Simulation summary

r2SCAN+D3(BJ) gives MgBi2O6 in P42/mnm a mean atomic volume of 12.6 Å3/atom.
DFT (PBE) gives rhombohedral ordered AlP₀.₈As₀.₂ in R3m, rhombohedral a mean atomic volume of 21.4 Å3/atom.
PET-MAD-S 1.6 (machine-learned potential) predicts that Li4AgCl3Br2 in Immm has a mean atomic volume of 19.5 Å3/atom.
DFT-LDA predicts that Ni3CuAl4 in Cmmm has a mean atomic volume of 11.5 Å3/atom.
DFT (PBE) predicts that tetragonal GeTiO₄ in P4̄2₁m, tetragonal has a mean atomic volume of 10.2 Å3/atom.
DFT (PBEsol) predicts that trigonal tellurium has a mean atomic volume of 31.7 Å3/atom. When it is measured, the volume is 33.94 Å³/atom (diffraction).
DFT (PBE) predicts that tetragonal CaCo₂As₂ in I4/mmm, tetragonal has a mean atomic volume of 16.6 Å3/atom.
DFT (r2SCAN) gives rhombohedral RuIr in R3̄m, rhombohedral a mean atomic volume of 13.9 Å3/atom.
DFT (PBEsol) gives trigonal Si₃CGe₂ in P3m1, trigonal a mean atomic volume of 17.4 Å3/atom.
optB88-vdW gives La2PtAu in Amm2 a mean atomic volume of 26.5 Å3/atom.
DFT (PBE) gives trigonal NiAgCu₂ in P3̄m1, trigonal a mean atomic volume of 13.2 Å3/atom.
rigid-ion Morse (force field) predicts that rhombohedral ordered Mg₀.₂₅Zn₀.₇₅Sn₀.₅Si₀.₅O₃ in R3, rhombohedral has a mean atomic volume of 10.2 Å3/atom.
DFT (PBEsol) gives monoclinic ordered In₀.₅Ga₀.₅P₀.₅Sb₀.₂₅As₀.₂₅ in Cm, monoclinic a mean atomic volume of 25.5 Å3/atom.
PET-OMat-S (machine-learned potential) predicts that rhombohedral ScNbCo₂Sb₂ in R3m, rhombohedral has a mean atomic volume of 18.2 Å3/atom.
PET-OMAD-S (machine-learned potential) gives hexagonal Na3Sb in P63/mmc a mean atomic volume of 28.9 Å3/atom. In the lab, it shows a volume of 29.48 Å³/atom (diffraction).
DFT (PBE) gives cubic ordered GaSb₀.₂₅P₀.₇₅ in P4̄3m, cubic a mean atomic volume of 23.3 Å3/atom.
DFT (PBEsol) gives tetragonal ordered Hf₀.₅Zr₀.₅N in P4/mmm, tetragonal a mean atomic volume of 11.6 Å3/atom.
PBE+D3(BJ) gives TaTe2 in P63/mmc a mean atomic volume of 25.3 Å3/atom. When TaTe2 (C2/m) is measured, the volume is 26.32 Å³/atom (diffraction).
DFT (PBE) gives cubic CoAg₃ in Pm3̄m, cubic (remark: not the ground state) a mean atomic volume of 16.5 Å3/atom.
r2SCAN+rVV10 gives tungstenite (tungsten(IV) sulfide) in P6₃/mmc, hexagonal a mean atomic volume of 18.1 Å3/atom. Measurements on it find a volume of 17.68 Å³/atom (diffraction).
DFT (PBE) gives hexagonal disilver carbonate in P6₃/mmc, hexagonal a mean atomic volume of 14.3 Å3/atom. Measurements on Ag2CO3 (P21/m) find a volume of 12.57 Å³/atom (diffraction).
PBE+D3(BJ) gives monoclinic ordered GaTe₀.₂₅Se₀.₇₅ in Cm, monoclinic a mean atomic volume of 25.9 Å3/atom.
PBEsol+U gives SrTiO3 in P4mm (remark: doubtful) a mean atomic volume of 12.0 Å3/atom. Measurements on SrTiO3 (Pm-3m) find a volume of 11.91 Å³/atom (diffraction).
MACE-MPA-0 (machine-learned potential) predicts that LiCoAs in P4/nmm has a mean atomic volume of 14.7 Å3/atom.